AgF8W [No. 11] / r2SCAN+U / theoretical minimum direct energy gap: 1.23 eV
Cl3CrK [No. 62] / r2SCAN+rVV10 / net spin moment: 0.80 Bohr magnetons per atom
CaMgP2Sr [No. 156] / r2SCANh / theoretical band gap: 2.44 eV
Cs2NaEuBr6 [Fm-3m] / DFT (PBE) / maximum on-site magnetic moment: 6.31 μ_B / μ_0M_s: 0.18 T / unsigned degree of spin polarisation at E_F: 100 % / min(E_non-FM) − E_FM: 14 meV per magnetic atom
Cl6Cs2GeSn [No. 225] / r2SCAN+rVV10 / theoretical band gap: 0.82 eV
C3Co2NiSc3 [No. 66], without spin polarization / DFT (r2SCAN) / formation energy from the elements: -0.38 eV/atom
CsRbI2 [R-3m] / r2SCAN+rVV10 / net spin moment: 0.00 Bohr magnetons per atom
HfS6Zr [No. 6] / r2SCAN+D3 / cell volume per atom: 20.6 A^3/atom
BeF4Li2 [No. 227] / DFT (r2SCAN) / ρ: 2.85 g/cm^3 / energy above the convex hull of competing phases: 11 meV atom⁻¹ / cohesive energy E_c: 4.82 eV/atom
Cu2HgAlS4 [I-42m] / DFT (r2SCAN) / formation energy from the elements: -0.59 eV/atom
KLaO4 [No. 122] / PBEsol, harmonic / minimum PBEsol ω_opt at Γ (< 0 if imaginary): -41 cm^-1 / GGA-PBEsol frequency of the top Gamma-point phonon excluding the LO shift: 873 cm^-1 / lowest cell-doubling zone-boundary phonon frequency from PBEsol (imaginary frequencies given as negative): -43 cm^-1 / most negative phonon frequency (PBEsol, 0 if no imaginary modes): -43 cm^-1 / PBEsol highest phonon frequency ω_max: 873 cm^-1
NaU2Cl6 [P-3] / r2SCAN+U (remark: the magnetic order is undecided) / net spin moment: 0.78 Bohr magnetons per atom
LaNaOs4P4 [No. 65] / r2SCAN+rVV10 / cell volume per atom: 17.1 A^3/atom
Ag2PSe3 [No. 2] / hybrid DFT (HSE06) / theoretical band gap: 1.54 eV
CuS2Sc [No. 122] / r2SCANh / net spin moment: 0.00 Bohr magnetons per atom
NaPd8 [I4/mmm] / DFT (r2SCAN) / ρ: 10.61 g/cm^3 / energy above the convex hull of competing phases: 57 meV atom⁻¹ / cohesive energy E_c: 3.77 eV/atom / N(E_F): 1.27 per eV per atom
In2IrSr [No. 63] / DFT (r2SCAN) / formation energy from the elements: -0.53 eV/atom
Cl2Fe2O4Sr3 [No. 139] / DFT (PBE) / formation energy from the elements: -2.08 eV/atom
BaK4O12U3 [No. 229] / r2SCAN+rVV10 / ρ: 5.86 g/cm^3 / energy above the convex hull of competing phases: 37 meV atom⁻¹ / cohesive energy E_c: 5.92 eV/atom
MnSe2Zn [No. 33] / r2SCAN+rVV10 / formation energy from the elements: -0.86 eV/atom
YPt2Al [Pnma] / DFT (PBE) / ρ: 11.36 g/cm^3 / cohesive energy E_c: 5.83 eV/atom / N(E_F): 0.54 per eV per atom
MgMnTe2 [No. 164] / r2SCAN+rVV10 / net spin moment: 0.00 Bohr magnetons per atom
NiScZn [No. 63] / DFT (r2SCAN) / net spin moment: 0.00 Bohr magnetons per atom
Ca4IrO6 [No. 167] / hybrid DFT (HSE06) / maximum on-site magnetic moment: 0.50 μ_B / μ_0M_s: 0.08 T / min(E_non-FM) − E_FM: 0.0 meV per magnetic atom; vs experiment: ordered moment = 0.42 μB (for Ir, 4 K, neutron powder diffraction)